Calculated properties

evGW0@r2SCAN predicts that tetragonal lithium aluminum diselenide (LiAlSe2) (space group I-42d) has a calculated electronic band gap of 4.76 eV. When LiAlSe2 (Pna21) is measured, the band gap is 3.6 eV (powder, optical band gap). evGW@r2SCAN predicts that alpha-GeSe (space group Pnma) has a calculated electronic band gap of 1.38 eV. As measured, it has a band gap of 1.0 eV (single crystal, optical absorption). HSE06 hybrid DFT gives orthorhombic MgCdHgTe3 (space group Imm2) a calculated electronic band gap of 1.40 eV. WC gives MoCu3 (space group P4/mmm) (on the lattice of TaCu3) a calculated electronic band gap of 0.00 eV. HSE06 hybrid DFT gives orthorhombic MoGaB4 (space group Immm) a calculated electronic band gap of 0.00 eV. HISS gives monoclinic Ba8ZnCd3 (space group C2/m) a calculated electronic band gap of 0.00 eV. HISS+SOC predicts that chalcopyrite copper thiogallate (under uniaxial strain of -3% in the [110] direction, other dimensions fixed) has a calculated electronic band gap of 3.01 eV. Experiment gives unstrained CuGaS2 (I-42d) a band gap of 2.53 eV. GGA-PBEsol gives cubic CaLaAuGa (space group F-43m) a calculated electronic band gap of 0.00 eV. OFR2 predicts that tetragonal CaLiSn (space group I4/mmm) has a calculated electronic band gap of 0.00 eV. CAM-B3LYP+SOC predicts that monoclinic SbGa3Se4Te2 (space group Cm) has a calculated electronic band gap of 3.91 eV. HSE06 hybrid DFT predicts that Ba2YAlO5 (space group Imma) (on the lattice of Ba2InAlO5) has a calculated electronic band gap of 4.62 eV. DSH predicts that monoclinic Cs2BrClF4 (space group P2/m) has a calculated electronic band gap of 8.56 eV.